First-principles data

Al₄WTi₅ (No. 123) | DFT-r2SCAN | theoretical band gap: 0.00 eV
BiTeCl (bismuth telluride chloride) (No. 186) | DFT-HSE06 | theoretical band gap: 1.81 eV; vs experimental value: band gap 0.77 eV (an absorption edge that doping may raise slightly, at 5 K, by infrared transmission, on thin flakes)
UO₃ (uranium(VI) oxide) (No. 221) | DFT-HSE06 | theoretical band gap: 3.24 eV; vs experimental value: band gap 2.17 eV (experimental value quoted from Idriss)
Ag2AuAsTe4 (P2/m) | DFT-HSE06 | theoretical band gap: 0.00 eV
K2LiMnBr5 (Cmc21) | r2SCAN+U+rVV10 | theoretical band gap: 4.21 eV
BiPd₂As (No. 166) | DFT-HSE06 | theoretical band gap: 0.00 eV
InNi₁₆Ca₂ (No. 160) | DFT-r2SCAN | theoretical band gap: 0.00 eV
SrPuRuO6 (P-31c) | DFT-r2SCAN | theoretical band gap: 1.00 eV
AgMn(PO4)2 (C2/m) | DFT-HSE06 | theoretical band gap: 1.77 eV
Ba2CaCl6 (Immm) | DFT-HSE06 | theoretical band gap: 6.54 eV
C₈H₈FNO (No. 9) | DFT-HSE06 | theoretical band gap: 4.02 eV
SnGa₂Te₄ (No. 66) | r2SCAN+rVV10 | theoretical band gap: 0.82 eV
SnMg₂N (No. 194) | DFT-HSE06 | theoretical band gap: 0.00 eV
RbK5O3 (C2/m) | DFT-HSE06 | theoretical band gap: 1.76 eV
RbCuC₂O₆ (No. 148) | DFT-HSE06 | theoretical band gap: 2.04 eV
K₂WSe₄ (potassium tetraselenotungstate) (No. 62) | DFT-HSE06 | theoretical band gap: 1.81 eV
Fe₂Tl₃NaCl₈ (No. 5) | DFT-HSE06 | theoretical band gap: 3.76 eV
Zn₂Au₃Zr (No. 164) | DFT-r2SCAN | theoretical band gap: 0.00 eV
LiKO (No. 62) | DFT-HSE06 | theoretical band gap: 4.19 eV
Ba6As2NBr3 (C2/m) | r2SCAN+rVV10 | theoretical band gap: 1.34 eV
C10H11NO4S (P-1) | DFT-HSE06 | theoretical band gap: 3.09 eV
V₃AlO₉ (No. 15) | DFT-HSE06 | theoretical band gap: 3.90 eV
Y₇S (No. 63) | DFT-r2SCAN | theoretical band gap: 0.00 eV
YScAg2Ge2 (P3m1) | DFT-HSE06 | theoretical band gap: 0.00 eV